Calculations on NbP2Ta (Imm2, orthorhombic) (+4.5% strain along [010], no Poisson relaxation) with r2SCAN meta-GGA yield an energy relative to the unstrained cell of 33.05 meV/atom and a uniaxial stress, positive in tension of 14.32 GPa.

With DFT (PBE), we obtain for HfO8Zr3 (Pmm2, orthorhombic) (+0.8% equibiaxial strain in (100)) a volume of 12 Å³/atom.

Calculations on omega-Ti with DFT (PBEsol) yield a volume of 16 Å³/atom. In the lab, Ti (P63/mmc) shows a volume of 17.64 Å³/atom (diffraction).

With DFT (PBEsol), we obtain for a two-dimensional structure of GeSe (both in-plane lattice constants changed by -3%) (remark: doubtful: the k-points may have missed a band edge, or a crossing of bands) a calculated band gap of 0.4 eV.

Calculations on Mg2O3Zn (Immm, orthorhombic) (+4.5% equibiaxial strain in (001), other strain components zero) with PBE0@PBE yield a calculated band gap of 4.8 eV.

With r2SCAN meta-GGA, we obtain for BN (F-43m) (+2% biaxial strain in the (001) plane, other dimensions held) a calculated smallest direct gap of 9.124 eV. In experiments on BN (hexagonal (layered), P63/mmc), the smallest direct gap is 6.42 eV (film, 300 K, photocurrent excitation spectroscopy).

Calculations on Cr3Hf2N5 (I4/mmm, tetragonal) with DFT (PBEsol) (remark: not the ground state) yield a volume of 10 Å³/atom.

With MACE-MPA-0 (machine-learned potential), we obtain for PbS3Se3Zn5 (P3m1, trigonal) (remark: without LO-TO splitting) a highest zone-center phonon frequency of 311 cm-1.

Calculations on stannite Cu2CdGeSe4 (I-42m) (-1.2% biaxial strain in the (001) plane) with PBEsol+U (remark: doubtful: the gap is so narrow that the bands may be crossed or inverted) yield a calculated smallest direct gap of 0.108 eV. In the lab, unstrained Cu2CdGeSe4 (α, stannite type, I-42m) shows a band gap of 1.29 eV.

Calculations on HfPtSe4 (P2/m, monoclinic) (at 8 GPa) with HSE06 hybrid DFT yield a calculated band gap of 0.0 eV.

With PET-MAD-S 1.6 (machine-learned potential), we obtain for AgBiCr2O8 (I-4, tetragonal) (strained +5.4% in shear between [100] and [001]) an energy relative to the unstrained cell of 1.952 meV/atom and a shear stress of 1.109 GPa.

Calculations on AlGaO6Sc2 (Cm, monoclinic) with MACE-MPA-0 (machine-learned potential) yield a bulk modulus of 123 GPa.

Calculations on HfTiO4 (I-4m2) (at 20 GPa) with DFT-LDA yield a lattice constant a of 3.800 Å, a lattice constant c of 9.340 Å, a density of 7.149 g/cm³, a mean distance to the nearest neighbour of 1.913 Å, a shortest distance from O to its first shell of neighbours of 1.897 Å and a longest distance from O to its first shell of neighbours of 2.077 Å. In experiments on HfTiO4 (Pbcn) at ambient pressure, the density is 7.21 g/cm³.

Calculations on Al2BaO6Ti (R32, rhombohedral) with HSE03 yield a calculated band gap of 2.6 eV.

With DFT-LDA, we obtain for In4PAs2Sb (Pm) a volume of 28 Å³/atom.

With r2SCAN meta-GGA, we obtain for BaO6SrZr2 (I-42m, tetragonal) (remark: doubtful: it includes the strain energy of another functional's geometry) a formation energy of -3.6 eV/atom.

With GFN1-xTB (tight binding), we obtain for Ge4Sn (I-4m2) a lowest optical phonon at the zone centre (negative if imaginary) of 28.77 cm⁻¹.

With DFT (PBE), we obtain for Ge3Si5 (Cmm2, orthorhombic) (at 6 GPa) a volume of 20 Å³/atom.

With PBE+rVV10L, we obtain for AsIn2Sb (P4mm, tetragonal) (input geometry: Pmm2, No. 25) (remark: doubtful) a density of states within about 0.4 eV of the Fermi level of 0.360 states/eV per atom.

Calculations on B2CoFe (P2_1/m, monoclinic) (+0.8% equibiaxial strain in (001)) with DFT (PBE) yield a longest distance from B to its first shell of neighbours of 1.829 Å and a strain normal to the (001) plane of -0.903 %.

Calculations on Mg2Zn2TeSe3 (Fmm2) with PET-OMat-S (machine-learned potential) yield a lowest optical phonon at the zone centre (negative if imaginary) of 64.07 cm⁻¹.

With rSCAN, we obtain for a two-dimensional structure of Se4TaW a density of states within about 0.2 eV of the Fermi level of 0.475 states/eV per atom.

With DFT-LDA, we obtain for SiSn (R-3m, rhombohedral) a volume of 26 Å³/atom.

Calculations on a sheet of Sb2SeTe2 with PW91 yield a lowest optical phonon at the zone centre (negative if imaginary) of 42.18 cm⁻¹.